Computed values

Task: estimate the MACE-MPA-0 (machine-learned potential) result for the neutral As vacancy in rhombohedral As₂BaHf [R3̄m] (28-atom cell, from the pure elements).
Answer: formation energy E_f 2.31 eV

Q: What does r2SCAN meta-GGA give for ScTe [P4/nmm]?
A: The formation enthalpy is -1.30 eV atom⁻¹.

Q: What does r2SCAN meta-GGA give for the trigonal Co₄NiPd (112̄0) surface [P3m1] (3.8 Å film)?
A: The theoretical band gap is 0.00 eV.

Task: estimate the r2SCAN meta-GGA result for the neutral Ga vacancy (site 3 of 6) in monoclinic AsGa₂N [Pm] (24-atom cell).
Answer: D(E) averaged from about 0.4 eV below to about 0.4 eV above E_F 0.190 states/eV per atom

Q: What does GGA-PBEsol give for the orthorhombic Nb₂Ti (001) surface [Cmcm] (11.9 Å film)?
A: The theoretical band gap is 0.00 eV.

Q: What does PBEsol+U give for Re incorporated on the Cu sublattice in stannite Cu₂SiTe₄Zn (1 in 10) (remark: doubtful: the moment doesn't fit the electron count, so bands are partly filled on this k-mesh)?
A: The theoretical gap between the highest occupied and lowest unoccupied levels is 0.000 eV.

Q: What does r2SCAN meta-GGA give for the hexagonal Ge₂HfRh₃ (101̄0) surface [P6₃/mmc] (11.0 Å film)?
A: The surface energy γ is 1.91 J/m².

Task: estimate the HSEsol result for Pb incorporated on the Ga sublattice in cubic Cr₄GaW [F4̄3m] (1 in 4).
Answer: D(E) averaged from about 0.4 eV below to about 0.4 eV above E_F 0.436 states/eV per atom

Task: estimate the r2SCAN meta-GGA result for neutral antisite Nb on the W sublattice in trirutile LiNbO₆W (36-atom cell).
Answer: mean radial shift ⟨Δr⟩ of the defect's first neighbours (negative if inward) 0.065 Å and largest host-atom relaxation distance 0.104 Å

Q: What does HSE06 hybrid DFT give for triclinic Ac₂MnO₂Se₂ [P1̄]?
A: The a is 4.097 Å, the lattice parameter b is 6.254 Å and the c is 6.962 Å.

Task: estimate the r²SCAN+D3(BJ) result for Re substituting for Ga in alpha-Ga2O3 [R-3c] (1 in 16) (remark: doubtful: differences from other cells or methods may come from unequal k-meshes, smearings or other settings).
Answer: maximum site-projected spin moment 1.272 μB

Task: estimate the GGA-PBEsol result for the tetragonal MoNi₂Zn (110) surface [P4/mmm] (9.3 Å film).
Answer: work function φ 4.61 eV

Task: estimate the WC result for In substituting for Zn (6-fold site) in SrZn5 [P6/mmm] (1 in 30) (remark: doubtful: it includes the strain energy of another functional's geometry).
Answer: energy of substitution 0.36 eV

Task: estimate the GGA-PBEsol result for trigonal Ca₂IrZn₆ [P3̄m1].
Answer: D(E) averaged from about 0.4 eV below to about 0.4 eV above E_F 0.374 states/eV per atom

Task: estimate the HSE06 hybrid DFT result for Si incorporated on the C sublattice in monoclinic CN₂Ti₃ [P2₁/m] (1 in 4).
Answer: energy of substitution 4.86 eV

Task: estimate the GGA-PBEsol result for monoclinic Ba₂CuO₈P₂ [C2/m] (remark: not the ground state).
Answer: maximum site-projected spin moment 0.622 μB

Task: estimate the r2SCAN meta-GGA result for the neutral S vacancy (site 3 of 5) in rhombohedral Cd₄S₅Te₂Zn₃ [R3m] (42-atom cell).
Answer: mean radial shift ⟨Δr⟩ of the defect's first neighbours (negative if inward) 0.065 Å and largest host-atom relaxation distance 0.910 Å

Task: estimate the HSE06 hybrid DFT result for neutral antisite Cu on the La sublattice in tetragonal Cu₃Ge₄La₂Pd [P4̄m2] (30-atom cell).
Answer: D(E) averaged from about 0.4 eV below to about 0.4 eV above E_F 0.358 states/eV per atom

Q: What does r²SCAN+SOC give for Cd incorporated on the Ag sublattice in monoclinic Ag₂Al₃Ca₂ [C2/m] (1 in 12)?
A: The D(E) averaged from about 0.4 eV below to about 0.4 eV above E_F is 0.436 states/eV per atom.

Q: What does GGA-PBEsol give for monoclinic ordered Hf₀.₅Zr₀.₅S₂ [Cm] (remark: doubtful: it includes the strain energy of another functional's geometry)?
A: The enthalpy of mixing ΔH_mix from the P63mc end members ZrS₂ and HfS₂ is -0.042 meV/atom.

Task: estimate the GGA-PBEsol result for BaLaPd2P2 [P-3m1].
Answer: D(E) averaged from about 0.2 eV below to about 0.2 eV above E_F 0.261 states/eV per atom

Task: estimate the GGA-PBEsol result for monoclinic HgMg₂Sn₃Te₈Zn₂ [C2].
Answer: harmonic mean of the directional hole effective masses 0.407 m_0

Task: estimate the HSE03 result for the neutral Zn vacancy (site 2 of 4) in trigonal AgGa₄Zn₇ [P3̄m1] (48-atom cell).
Answer: D(E) averaged from about 0.4 eV below to about 0.4 eV above E_F 0.300 states/eV per atom

Task: estimate the HSE06@PBE result for the cubic magnesium germanide (111) surface (14.7 Å film).
Answer: theoretical band gap 0.85 eV
Experiment gives bulk Mg2Ge (Fm-3m) a band gap of 0.57 eV (optical indirect gap).